Calculated properties

formula  symmetry  case  measured  functional  result
triclinic Au3 O12 Sr1 V4  P-1  -  -  PBE+U  lattice constant a 6.658 angstrom; b-axis lattice constant 6.659 angstrom; lattice parameter c 6.660 angstrom
PbSi3C2Ge2  P3m1  at 4 GPa  -  rev-vdW-DF2  lattice constant a 3.151 angstrom; lattice parameter c 14.74 angstrom; theoretical density 6.033 g/cc; average distance from each atom to its closest neighbor 2.146 angstrom; distance from lead to the closest atom in its first coordination shell 2.429 angstrom; longest Pb bond length in the first coordination shell 2.429 angstrom
InGa3P3As  Cm  -2% biaxial strain in the (001) plane  -  DFT (PBEsol)  lattice constant a 12.84 angstrom; b-axis lattice constant 3.877 angstrom; lattice parameter c 6.966 angstrom; theoretical density 4.769 g/cc; average distance from each atom to its closest neighbor 2.363 angstrom; distance from gallium to the closest atom in its first coordination shell 2.321 angstrom
Er2V2Cr2Ga5  Ibam  -  -  DFT (PBE)  lattice constant a 8.167 angstrom; b-axis lattice constant 17.28 angstrom; lattice parameter c 5.147 angstrom
trigonal S2 Se1 Zn3  P3m1  +1.2% equibiaxial strain in (0001)  -  DFT (PBEsol)  lattice constant a 3.902 angstrom; lattice parameter c 18.75 angstrom; theoretical density 4.557 g/cc; average distance from each atom to its closest neighbor 2.350 angstrom; distance from zinc to the closest atom in its first coordination shell 2.318 angstrom; longest Zn bond length in the first coordination shell 2.443 angstrom
Fe3TlO4  I4/m  -  -  PBE+U  lattice constant a 6.836 angstrom; lattice parameter c 9.651 angstrom
2H-stannic sulfide  -  -1.2% equibiaxial strain in (0001)  unstrained SnS2 (1T layered, P-3m1): a = 3.65, c = 5.9 Å; unstrained SnS2 (berndtite, P-3m1): density = 4.5 g/cm³ (synthetic)  PBE+D3(BJ)  lattice constant a 3.623 angstrom; lattice parameter c 5.859 angstrom; theoretical density 4.558 g/cc; average distance from each atom to its closest neighbor 2.570 angstrom; distance from sulfur to the closest atom in its first coordination shell 2.570 angstrom; longest S bond length in the first coordination shell 2.570 angstrom
trigonal Co1 Fe5  P-3m1  -  -  DFT (PBE)  lattice constant a 2.487 angstrom; lattice parameter c 12.27 angstrom; theoretical density 8.541 g/cc; average distance from each atom to its closest neighbor 2.467 angstrom; distance from iron to the closest atom in its first coordination shell 2.447 angstrom; longest Fe bond length in the first coordination shell 2.548 angstrom
GeBiGa3Te7  P3m1  +1.5% biaxial strain in the (0001) plane  -  r²SCAN+rVV10  lattice constant a 4.161 angstrom; lattice parameter c 23.26 angstrom; theoretical density 6.590 g/cc; average distance from each atom to its closest neighbor 2.855 angstrom; distance from gallium to the closest atom in its first coordination shell 2.736 angstrom; longest Ga bond length in the first coordination shell 3.073 angstrom
monoclinic Al5 Ga1 N3 P3  Cm  -  -  DFT (PBEsol)  lattice constant a 12.55 angstrom; b-axis lattice constant 3.478 angstrom; lattice parameter c 8.507 angstrom; theoretical density 3.174 g/cc; average distance from each atom to its closest neighbor 2.056 angstrom; β angle of the conventional unit cell 106.9 deg
rhombohedral As1 Ca3 O8 P1  R3m  -  -  DFT (PBEsol)  lattice constant a 5.370 angstrom; lattice parameter c 18.70 angstrom; theoretical density 3.778 g/cc; average distance from each atom to its closest neighbor 1.776 angstrom; distance from oxygen to the closest atom in its first coordination shell 1.541 angstrom; longest O bond length in the first coordination shell 1.702 angstrom
monoclinic Cr1 Mo3 N4  C2/m  pressure: 10 GPa  -  DFT (PBEsol)  lattice constant a 4.810 angstrom; b-axis lattice constant 2.773 angstrom; lattice parameter c 10.93 angstrom; theoretical density 9.017 g/cc; average distance from each atom to its closest neighbor 2.090 angstrom; distance from molybdenum to the closest atom in its first coordination shell 2.135 angstrom